Ga$_2$CdAu$_2$La [P$\bar{3}$m1] (-1.5% uniaxial strain along [0001]) was studied in PBEsol, where its density of electronic states g(E) within roughly 0.2 eV on either side of the Fermi level equals 0.518 states/eV per atom and its uniaxial tensile stress (negative in compression) equals -1.121 GPa.

CuAlCo$_2$ [P4mm] was studied in HISS, where its density of electronic states g(E) within roughly 0.2 eV on either side of the Fermi level equals 0.329 states/eV per atom, its spin polarization near the Fermi level equals -36.52 % and its highest spin magnetic moment among all atomic sites equals 2.115 μ_B.

Within LDA, CdPb$_6$S$_7$ [I4/mmm] (remark: doubtful: it includes the strain energy of another functional's geometry) is found to have a ΔH$_f$ of -0.7 eV/atom.

When unstrained Tl2Te (C2/c) is measured, the volume is 32.68 Å³/atom (293 K, diffraction). Tl$_2$Te [P$\bar{3}$m1] (+3% biaxial strain in the (0001) plane) was studied in HSE06, where its atomic volume equals 38 Å3/atom.

Within r²SCAN, Sc$_3$Ba$_7$N$_2$ [I4/mmm] (on the lattice of Ba7Bi3N2) is found to have a mean NN distance of 2.820 Å and an average distance from the Sc site to the atoms in its nearest-neighbour shell of 3.944 Å.

AuAg6 [R-3m] (at 7.5 GPa) was studied in r²SCAN, where its relative volume change equals -5.749 %.

Sc$_4$SbTe$_4$ [C2/m] (+2% uniaxial strain along [001]) was studied in HSE06, where its atomic volume equals 28 Å3/atom.

Within EAM (force field), Ni$_7$Ti [P$\bar{6}$m2] is found to have a c$_{44}$ of 48.48 GPa, a Poisson's ratio (Hill) of 0.311, a polycrystalline P-wave velocity of 5.440 km/s, a transverse acoustic velocity v$_T$ in polycrystalline form of 2.849 km/s and a θ$_D$ from elastic constants of 418.5 K.

Within mBEEF, ReW$_2$SSe$_5$ [Cm] (-3% biaxial strain in the (001) plane) is found to have a density of electronic states g(E) within roughly 0.2 eV on either side of the Fermi level of 0.346 states/eV per atom.

Within LDA, Bi6S2Te7 [C2/m] (remark: doubtful: it includes the strain energy of another functional's geometry) is found to have a ΔH$_f$ of -0.3 eV/atom.

Pt$_6$CrNb [P4/mmm] was studied in LDA (remark: doubtful: it includes the strain energy of another functional's geometry), where its ΔH$_f$ equals -0.4 eV/atom.

Within PBEsol+SOC, In$_2$Pu [Cmmm] (+2.25% biaxial strain in the (100) plane, other dimensions held) (remark: not the ground state) is found to have a density of electronic states g(E) within roughly 0.4 eV on either side of the Fermi level of 1.998 states/eV per atom, a highest spin magnetic moment among all atomic sites of 4.795 μ_B and a maximum absolute site-resolved orbital moment m$_{orb}$ of 2.422 μ_B.

Within r²SCAN, WZnCd$_2$O$_6$ [P2$_1$/c] (+1.5% shear strain between [001] and [010]) is found to have a theoretical smallest valence-to-conduction band gap at the same k-point of 2.817 eV.

Pb$_2$Ir [Fm$\bar{3}$m] was studied in PBEsol, where its density of electronic states g(E) within roughly 0.2 eV on either side of the Fermi level equals 0.400 states/eV per atom, its average electron speed at the Fermi level equals 7.848 10⁵ m/s, its Voigt–Reuss–Hill shear modulus equals 29.40 GPa, its E$_{Hill}$ equals 80.46 GPa, its c$_{11}$ equals 155.1 GPa and its c$_{12}$ equals 75.03 GPa.

Within r²SCAN, PtLa$_4$O$_8$ [Cmmm] (at 6 GPa) is found to have an atomic volume of 14 Å3/atom.

Within r2SCAN+D3(BJ), Pt$_2$HfS$_2$Se$_4$ [P3m1] (-2.4% biaxial strain in the (0001) plane) is found to have an atomic volume of 21 Å3/atom.

TiCoNiZn [F-43m] was studied in r²SCAN, where its unit-cell edge length a equals 5.780 Å, its theoretical density equals 7.941 g/cm^3 and its mean NN distance equals 2.503 Å.

Within PET-OMat-S (machine-learned potential), In$_3$B$_2$Sb$_5$ [I$\bar{4}$m2] is found to have a c$_{44}$ of 28.18 GPa, a Poisson's ratio (Hill) of 0.306, a Vickers hardness H$_V$ from an empirical formula of 3.516 GPa, a polycrystalline P-wave velocity of 3.815 km/s, a transverse acoustic velocity v$_T$ in polycrystalline form of 2.016 km/s and a θ$_D$ from elastic constants of 220.3 K.

Within SevenNet-l3i5 (machine-learned potential), Sn$_3$Y$_4$Si$_5$ [C2] (remark: doubtful: it relaxed to a cell whose proportions differ from the given one's by over 8%) is found to have a ΔH$_f$ of -0.4 eV/atom.

Within r²SCAN, Cu$_4$PdSr [P$\bar{6}$m2] (+1.5% biaxial strain in the (0001) plane) is found to have an energy relative to the unstrained structure of 2.817 meV per atom and a direction-averaged in-plane stress σ$_{ip}$ (positive for tension) of 1.974 GPa.

Ac$_2$OH$_4$ [R$\bar{3}$m] was studied in PBEsol, where its electron effective mass m* equals 1.24 m0.

Within PBEsol, AuNi$_2$Hf$_2$ [P4/mbm] (-1% biaxial strain in the (100) plane) is found to have a density of electronic states g(E) within roughly 0.2 eV on either side of the Fermi level of 0.525 states/eV per atom, an energy relative to the unstrained structure of 2.725 meV per atom and a direction-averaged in-plane stress σ$_{ip}$ (positive for tension) of -2.943 GPa.

Within AM05, anti-CdI2-type Ta$_2$C is found to have an incompressibility of 279 GPa.

MnPt3Si4Y2 [P-4m2] was studied in PBEsol, where its c$_{33}$ equals 243.6 GPa, its c$_{44}$ equals 71.61 GPa, its Poisson's ratio (Hill) equals 0.324, its polycrystalline P-wave velocity equals 5.242 km/s, its transverse acoustic velocity v$_T$ in polycrystalline form equals 2.674 km/s and its θ$_D$ from elastic constants equals 351.1 K.